At the r2SCAN+rVV10 level, YVO4 (space group I41/amd) shows a bulk modulus of 144 GPa. Measurements on it find a bulk modulus of 130 GPa (powder, high-pressure X-ray diffraction in nitrogen).
At the r²SCAN level, Pd<sub>6</sub>TaHf (space group P6<sub>3</sub>/mmc, #194) shows a modulus of rigidity of 92 GPa and an elastic modulus of 240 GPa.
According to r²SCAN, Ag<sub>3</sub>SrF<sub>6</sub> (space group Cmmm, #65) has a max. atomic moment of 0.46 Bohr magnetons, a μ<sub>0M</sub> of 0.00 T and a min(E<sub>non</sub>-FM) − E<sub>FM</sub> of -1 meV per magnetic atom.
At the derived from HSE06, and from the study of doping limits (r2SCAN, against HSE06's band edges) level, LiP<sub>3</sub>H<sub>2</sub> (space group Cc, #9) shows an energy span from the hole-doping limit to the electron-doping limit of 1.45 eV.
According to r2SCANh, BiGa<sub>16</sub>As<sub>15</sub> (space group P-4m2, #115) has an average volume per atom of 23 Å3/atom.
According to r²SCAN, Ga<sub>2</sub>Ni<sub>15</sub>FeSb<sub>2</sub> (space group R-3m, #166) has a max. atomic moment of 3.31 Bohr magnetons, a μ<sub>0M</sub> of 0.36 T, a Fermi-level spin polarization magnitude of 53 % and a min(E<sub>non</sub>-FM) − E<sub>FM</sub> of 36 meV per magnetic atom.
At the r²SCAN level, ZnNi<sub>3</sub>CaC (space group P6/mmm, #191) (remark: +3.09 eV and +3.68 eV on other faces) shows a r2SCAN-calculated ΔΔE_ads(C − O) of 3.08 eV.
According to r²SCAN, V<sub>2</sub>Hf<sub>3</sub>Si<sub>3</sub> (space group P6<sub>3</sub>/mcm, #193) has a magnetic moment of 0.0 Bohr magnetons per atom.
At the a fit to the RPA's screening (on r2SCAN's bands) level, SiC (silicon carbide) (space group Pnnm, #58) shows a range-separation parameter μ of 1.42 Å⁻¹.
According to r2SCAN+rVV10, Hf<sub>3</sub>TiGe<sub>7</sub>TcF<sub>32</sub>(100) surface (space group Cm, #8) (remark: may be polar) has a surface energy per unit area of 0.2 J m⁻².
At the r2SCAN+U+rVV10 level, Fe<sub>3</sub>O<sub>4</sub> (iron(II,III) oxide) (space group R-3m, #166) shows a crystallographic density D<sub>x</sub> of 4.90 g/cm³ and an E<sub>hull</sub> (compound itself excluded from the hull) of 103 meV/atom. In experiments on Fe3O4 (Fd-3m), the density is 5.1 g/cm³ (298 K).
At the HSE06 level, V<sub>7</sub>Nb<sub>5</sub>O<sub>30</sub> (space group Pm, #6) shows a theoretical bandgap of 2.9 eV.
According to r²SCAN, Zn<sub>11</sub>Cs<sub>8</sub>GeS<sub>16</sub> (space group P1, #1) (no spin) has a crystallographic density D<sub>x</sub> of 4.15 g/cm³ and a cohesive energy per atom of 3.13 eV atom⁻¹.
According to HSE06, AlBe<sub>2</sub>CN (space group P6<sub>3</sub>cm, #185) has a theoretical minimum direct energy gap of 4.17 eV.
According to r²SCAN, SnIrHfLi (space group F-43m, #216) has a ΔH<sub>f</sub> of -0.8 eV atom⁻¹.
According to r²SCAN, InSc<sub>4</sub>N<sub>5</sub> (space group R-3m, #166) has an average volume per atom of 12 Å3/atom.